Computed values

D022 tantalum trialuminide; LDA; lowest optical phonon at the zone centre (negative if imaginary) 162.0 cm⁻¹
Na₂NiAs₂ (sodium nickel arsenide) [Cmcm]; PBE; volume 21.4 Å³ per atom
ordered Hf₀.₂Zr₀.₈N [I4/m]; PBE; density of states within about 0.2 eV of the Fermi level 0.319 states/eV per atom
rhodochrosite (manganese carbonate) [R3̄c], (0001) in-plane biaxial strain of -2%; PBE; lattice constant a 4.709 Å; lattice constant c 16.12 Å; density 3.699 g/cm³; mean distance to the nearest neighbour 1.475 Å; shortest distance from C to its first shell of neighbours 1.298 Å; longest distance from C to its first shell of neighbours 1.298 Å; vs experiment: unstrained MnCO3 (calcite type (rhodochrosite), R-3c): a = 4.777, c = 15.664 Å (299 K, X-ray diffraction); unstrained MnCO3 (rhodochrosite, R-3c): density 3.6 g/cm³ (mean specific gravity of gem material)
nickel phosphorus trisulfide (NiPS₃) [C2/m], (001) in-plane biaxial strain of +0.75%; r2SCAN0; calculated band gap 4.07 eV; vs experiment: NiPS3 (C2/m): optical gap 1.8 eV (roughly, the onset of absorption above weak d–d peaks, between 10 and 400 K, by spectroscopic ellipsometry, on a single crystal)
L10 iron platinum, P = 20 GPa; r2SCAN; density of states within about 0.2 eV of the Fermi level 0.539 states/eV per atom; mean Fermi velocity 6.052 10⁵ m/s; spin polarisation near the Fermi level -45.55 %; largest spin moment on one atom 3.107 μB; vs experiment: FePt (P4/mmm): ordered moment 2.8 μB (for Fe, by neutron diffraction, on a bulk sample)
zinc metasilicate (ZnSiO₃) [Cm]; PBEsol; density 4.721 g/cm³; mean distance to the nearest neighbour 1.742 Å; lattice constant a 11.94 Å; lattice constant b 2.812 Å; lattice constant c 6.214 Å; β of the conventional cell 107.4 °; vs experiment: ZnSiO3 (amorphous): density 3.86 g/cm³ (glass)
Fe2SSe [P4/nmm]; rev-vdW-DF2 (remark: doubtful); volume 17.0 Å³ per atom
Li-Ni-Ga compound LiNiGa₂ [Fm3̄m]; LDA; density of states within about 0.2 eV of the Fermi level 0.228 states/eV per atom; mean Fermi velocity 10.10 10⁵ m/s; shear modulus (Hill average) 53.82 GPa; Young's modulus (Hill average) 140.2 GPa; elastic constant C11 143.8 GPa; elastic constant C12 105.2 GPa
NiAs-type molybdenum mononitride [P6₃/mmc], under +6.75% shear between [11̄00] and [112̄0]; SCAN; density of states within about 0.2 eV of the Fermi level 0.464 states/eV per atom; mean Fermi velocity 7.107 10⁵ m/s
SiC [P63mc], -1% biaxial strain in the (0001) plane; AM05; calculated band gap 1.79 eV; vs experiment: unstrained SiC (4H, P63mc): band gap 3.23 eV (300 K)
GaTe, sheet; LDA; electron affinity 3.96 eV
gallium arsenide (GaAs) [P6₃mc], at the lattice parameters of InAs; PBE; lowest optical phonon at the zone centre (negative if imaginary) 61.15 cm⁻¹
L12 Fe₃Ni, (111) in-plane biaxial strain of -2.4%; PBE; magnetic moment 1.35 μB per atom
ordered Ta₀.₅Nb₀.₅N [P3m1]; PBEsol (remark: doubtful: it includes the strain energy of another functional's geometry); formation energy -0.88 eV per atom
Rb3Au3Sb2 [R-3m], -2.25% uniaxial strain along [0001], other dimensions held; PBEsol+D3(BJ); hole mass (harmonic mean over directions) 0.299 m_e
WMoS₂Se₂ [P6̄m2], (0001) in-plane biaxial strain of -1.5%; rev-vdW-DF2; volume 19.0 Å³ per atom
CsKMnH₆ (cesium potassium manganese hydride) [F4̄3m]; PET-OMat-S+D3(BJ) (machine-learned potential); volume 17.5 Å³ per atom
GeSi2N4 [R3m], +3% uniaxial strain along [0001], other dimensions held; PET-OMat-S (machine-learned potential); energy relative to the unstrained cell 15.26 meV/atom; uniaxial stress, positive in tension 17.67 GPa
Ti₂ZrNbGe₂Si₆ [C222], (010) in-plane biaxial strain of -1.6%; r2SCAN; density of states within about 0.4 eV of the Fermi level 0.285 states/eV per atom; energy relative to the unstrained cell 7.292 meV/atom; mean in-plane stress, positive in tension -4.933 GPa
La₂FeSiO₆ [P1̄]; PBE (remark: not the ground state); magnetic moment 0.40 μB per atom
Sc₂In₂GaN₅ (scandium indium gallium nitride) [Cm]; PBE; calculated band gap 1.71 eV
PbSnO3 [Amm2], +2.25% biaxial strain in the (010) plane, other dimensions held; PET-MAD-S 1.6 (machine-learned potential); lowest optical phonon at the zone centre (negative if imaginary) -70.67 cm⁻¹
Al4GaP4Sb [Cm]; HSE06@PBE; calculated band gap 1.35 eV